{"formula": "Cs2CdTe2", "sg": "Cmc21, orthorhombic", "xc": "PBE", "volume [Å³/atom]": 46.6}
{"formula": "iron thiogallate", "sg": "P-3m1, trigonal", "xc": "r2SCAN+rVV10", "density [g/cm³]": 3.85}
{"formula": "CsLi2BS3", "sg": "Pmmn, orthorhombic", "xc": "r2SCAN", "density [g/cm³]": 2.84, "energy above competing phases [meV/atom]": 56, "cohesive energy [eV/atom]": 3.89}
{"formula": "BC6", "sg": "R-3m, rhombohedral", "xc": "r2SCAN", "bulk modulus [GPa]": 398}
{"formula": "lithium orthotantalate", "sg": "P63mc, hexagonal", "xc": "HSE06", "density [g/cm³]": 4.91, "energy above competing phases [meV/atom]": 28}
{"formula": "Co2TiSi", "sg": "Fm-3m, cubic", "experiment": "formation enthalpy = -245 kJ/mol, or -0.636 eV per atom (give or take 0.018, at 298 K, by direct synthesis calorimetry)", "xc": "r2SCAN", "formation energy [eV/atom]": -0.69}
{"formula": "Si2H5O(OH)", "sg": "P21, monoclinic", "xc": "r2SCAN+rVV10", "volume [Å³/atom]": 11.1}
{"formula": "LiSClO3", "sg": "P1, triclinic", "xc": "r2SCAN", "bulk modulus [GPa]": 5}
{"formula": "Ta2Be3Ga", "sg": "P63/mmc, hexagonal", "xc": "r2SCAN", "formation energy [eV/atom]": -0.33}
{"formula": "Y166", "sg": "P6/mmm, hexagonal", "xc": "r2SCAN+rVV10", "remark": "the magnetic order is undecided", "magnetic moment [μB/atom]": 1.57}
{"formula": "Na3ThCl7", "sg": "P63mc, hexagonal", "case": "species: Cl2", "xc": "r2SCAN+rVV10", "energy to give off Cl2 [eV per molecule]": 6.47, "mass that the first step gives off as Cl2 [%]": 25.8}
{"formula": "RbAlI4", "sg": "P42/nmc, tetragonal", "xc": "optB86b-vdW", "magnetic moment [μB/atom]": 0.00}
{"formula": "TiVF6", "sg": "R3, rhombohedral", "xc": "r2SCAN+U", "largest atomic moment [μB]": 2.09, "magnetisation [T]": 0.32, "lead of parallel spins over the best other order [meV per magnetic atom]": 7}
{"formula": "NiCoS4", "sg": "P2/m, monoclinic", "xc": "PBEsol+Gutzwiller", "mass enhancement by the Gutzwiller approximation": 1.17, "electronic heat capacity coefficient γ by the Gutzwiller approximation, per formula unit [mJ/(mol K²)]": 12.2, "root-mean-square local moment along one axis by the Gutzwiller approximation, on the most magnetic site [μB]": 1.34}
{"formula": "Mn2MoCl7", "sg": "C2, monoclinic", "xc": "r2SCAN+rVV10", "computed least direct gap [eV]": 2.29}
{"formula": "Ba2HgWO6", "sg": "I4/m", "xc": "HSEsol", "formation energy [eV/atom]": -2.29}
{"formula": "Sc2V5O8", "sg": "C222, orthorhombic", "xc": "r2SCAN+U", "computed least direct gap [eV]": 0.87}
{"formula": "CrO(OH)", "sg": "Pna21", "xc": "r2SCAN+U", "remark": "the magnetic order is undecided", "largest atomic moment [μB]": 2.46, "magnetisation [T]": 1.12, "lead of parallel spins over the best other order [meV per magnetic atom]": 0.0}
{"formula": "Li3CrH6", "sg": "R-3, rhombohedral", "xc": "r2SCAN", "density [g/cm³]": 1.50, "energy above competing phases [meV/atom]": -49, "cohesive energy [eV/atom]": 2.55}
{"formula": "CsBaPdS7", "sg": "Cm, monoclinic", "xc": "r2SCAN+rVV10", "density [g/cm³]": 3.73, "energy above competing phases [meV/atom]": 61, "cohesive energy [eV/atom]": 3.74}
{"formula": "Li2WSiO6", "sg": "R3, rhombohedral", "xc": "r2SCAN", "bulk modulus [GPa]": 185}
{"formula": "Rh2O3(II)-type iron sesquioxide", "experiment": "Fe2O3 (phase not stated): saturation moment per atom = 0.48 μB (saturation moment at 0 K, printed per Fe atom, ferromagnetic form)", "xc": "r2SCAN+U+rVV10", "magnetic moment [μB/atom]": 0.00}
{"formula": "RbSb2F7", "sg": "C2/m, monoclinic", "experiment": "RbSb2F7 (monoclinic, P21/c): density = 4.328 g/cm³", "xc": "r2SCAN", "density [g/cm³]": 4.34, "cohesive energy [eV/atom]": 3.80}
{"formula": "thorium selenite", "sg": "C2/c, monoclinic", "xc": "r2SCAN", "formation energy [eV/atom]": -1.96}
{"formula": "CePd3Al5", "sg": "Cmcm, orthorhombic", "xc": "r2SCAN", "computed band gap [eV]": 0.00}
{"formula": "ThMgCo4", "sg": "F-43m, cubic", "case": "double counting: fixed, kelvin: 600", "xc": "PBEsol+DMFT at 600 K with a fixed double counting, paramagnetic", "paramagnet's gap by DMFT [eV]": 0.0, "mass enhancement by DMFT": 1.9, "electronic heat capacity coefficient γ by DMFT, per formula unit [mJ/(mol K²)]": 40.1, "paramagnet's largest lasting local moment along one axis by DMFT [μB]": 0.5, "largest instantaneous local moment along one axis by DMFT [μB]": 1.51}
{"formula": "Ag2V4O11", "sg": "C2/m", "xc": "PBE", "formation energy [eV/atom]": -1.93}
{"formula": "MnFeS2", "sg": "P-4m2", "xc": "r2SCAN", "density [g/cm³]": 3.61, "energy above competing phases [meV/atom]": 30, "cohesive energy [eV/atom]": 4.25}
{"formula": "RbMnF4", "sg": "P-1, triclinic", "experiment": "RbMnF4 (P21/c): volume = 15.33 Å³/atom (293 K, diffraction)", "xc": "r2SCAN+U+rVV10", "volume [Å³/atom]": 14.4}
{"formula": "Rb2LiTaO4", "sg": "I-4, tetragonal", "xc": "r2SCAN+rVV10", "magnetic moment [μB/atom]": 0.00}
{"formula": "YCo4As3", "sg": "P4/mmm, tetragonal", "xc": "PBE", "formation energy [eV/atom]": -0.46}
{"formula": "MgTa3H5", "sg": "Cm, monoclinic", "xc": "r2SCAN", "magnetic moment [μB/atom]": 0.00}